| Crystal | Symmetry | System | Functional | Remark | Result | measured |
|---|---|---|---|---|---|---|
| rhombohedral In7N3Sb4 | #146 | - | DFT-PBEsol | - | bulk modulus B_0 67 GPa | - |
| BaSrAg2PAs | Imm2 | - | hybrid DFT (HSE06) | - | calculated VBM–CBM gap 0.68 eV | - |
| tetragonal Ru2GeSn | #123 | - | DFT (LDA) | - | heat of formation -0.10 eV per atom | - |
| tetragonal Ga3P2As | #119 | - | DFT (r2SCAN) | - | heat of formation -0.49 eV per atom | - |
| rhombohedral SrMgS2O8 | #148 | biaxially strained by +1.5% in the (0001) plane | DFT (r2SCAN) | - | calculated direct gap E_g,dir 7.000 eV | - |
| monoclinic AuAg4In | #6 | - | hybrid DFT (HSE06) | - | mean density of states in a window of roughly ±0.4 eV centred on E_F 0.235 states/eV per atom | - |
| ScYSe3 | P21/m | on the lattice of ScBiSe3 | hybrid DFT (HSE06) | without LO-TO splitting | highest Γ-point phonon frequency 299 1/cm | - |
| tetragonal TaZn2Si | #123 | - | PET-OMat-S (machine-learned potential) | - | lowest Γ-point phonon frequency excluding acoustic modes (imaginary reported as negative) -55.61 1/cm | - |
| Ti2TaSi2 | P4/mbm | - | MS-PBEl | - | mean density of states in a window of roughly ±0.2 eV centred on E_F 0.435 states/eV per atom | - |
| trigonal Fe3MoAl2 | #156 | - | hybrid DFT (HSE06) | - | mean density of states in a window of roughly ±0.4 eV centred on E_F 0.383 states/eV per atom; spin polarisation of the electronic states near the Fermi level 30.01 %; G_VRH 49.82 GPa; VRH-averaged elastic modulus E 133.7 GPa; highest zone-center phonon frequency of the computed cell 394.0 1/cm; highest spin moment of any atom 3.013 μ_B | - |
| trigonal Mg5ZnS2Te4 | #156 | - | DFT (LDA) | doubtful: it includes the strain energy of another functional's geometry | heat of formation -0.93 eV per atom | - |
| SnGe2Pb2 | Cm | - | optPBE-vdW | - | calculated VBM–CBM gap 0.00 eV | - |
| In4AlSb5 | Imm2 | - | HSE03 | - | CBM effective mass 0.03 m0 | - |
| SrBiBS4 | C2/m | +2.4% biaxial strain in the (100) plane, other dimensions held | DFT (r2SCAN) | without LO-TO splitting | highest Γ-point phonon frequency 891 1/cm | - |
| HfSnS2 | R-3m | - | rev-vdW-DF2 | - | volume 24.0 A^3/atom | - |
| delafossite CuGaO2 | R-3m | -0.8% uniaxial strain along [0001] | MACE-MPA-0 (machine-learned potential) | - | volume 11.4 A^3/atom | unstrained CuGaO2 (R-3m): volume 11.32 Å³/atom (diffraction) |
| rhombohedral KLaTl2I6 | #146 | - | DFT-PBEsol | - | elastic stiffness constant C13 9.42 GPa; elastic stiffness constant C33 10.99 GPa; elastic stiffness constant C44 3.60 GPa; Poisson's ratio (Hill) 0.400; longitudinal wave velocity of the polycrystalline aggregate 1.752 km/s; v_t (polycrystal) 0.714 km/s | - |
| rhombohedral MgZn3Te4 | #160 | - | hybrid DFT (HSE06) | - | calculated VBM–CBM gap 2.23 eV | MgZn3Te4 (alloy, F-43m): band gap 2.4 eV (UV-vis-NIR transmittance) |
| trigonal Hf2N2Se | #164 | - | hybrid DFT (HSE06) | - | calculated direct gap E_g,dir 2.827 eV | - |
| tetragonal K2PtCl4 | #123 | - | DFT-PBEsol | - | bulk modulus B_0 14 GPa | - |
| La4Pt4SbAs3 | Imm2 | - | DFT-PBEsol | - | volume 22.6 A^3/atom | - |
| Pd7Ag | Fm-3m | - | hybrid DFT (HSE06) | without LO-TO splitting | highest Γ-point phonon frequency 223 1/cm | - |
| Al2Sn3SiO11 | P1 | - | HSE06+D3(BJ) | doubtful: the cell and its end members may not have kept one structure | energy relative to the composition-weighted average of Al2Si4O11 and Al2Sn4O11 in their P-1 forms 216.4 meV atom⁻¹ | - |
| rhombohedral CaLa2Ir | #166 | - | hybrid DFT (HSE06) | - | volume 38.5 A^3/atom | - |
| cubic LiYPdGe | #216 | - | DFT (LDA) | - | calculated VBM–CBM gap 0.59 eV | - |
| monoclinic Mg3ZnSi2O8 | #8 | +2% uniaxial deformation along [001] | hybrid DFT (HSE06) | - | lattice constant a 9.342 Å; cell length b 2.751 Å; c lattice constant 9.603 Å; crystal density 4.339 g/cm3; average nearest-neighbor distance 1.855 Å; shortest center-to-vertex distance in the Si coordination polyhedron 1.718 Å | - |
| KRbAg2O4 | Amm2 | at 7.5 GPa | TASK | - | calculated VBM–CBM gap 1.28 eV | - |
| Heusler Co2MnTi | Fm-3m | - | DFT (r2SCAN) | doubtful | mean density of states in a window of roughly ±0.2 eV centred on E_F 0.346 states/eV per atom; average band velocity magnitude at E_F 4.120 10⁵ m/s; spin polarisation of the electronic states near the Fermi level 78.07 %; highest spin moment of any atom 3.408 μ_B | - |
| hexagonal IrZn2Ge | #194 | - | hybrid DFT (HSE06) | - | calculated VBM–CBM gap 0.00 eV | - |
| GaO | Immm | - | DD-r2SCANH | - | calculated direct gap E_g,dir 3.762 eV | - |
| α-CuInSe2 | - | - | DFT (LDA) | without LO-TO splitting | highest Γ-point phonon frequency 220 1/cm | highest zone-centre phonon 212 cm⁻¹ (unpolarised far-infrared reflectivity) |
| SrPdH6 | R-3m | -1.5% uniaxial strain along [0001] | DFT-PBEsol | - | elastic strain energy 0.372 meV atom⁻¹; axial stress under uniaxial loading (tensile positive) -0.807 GPa | - |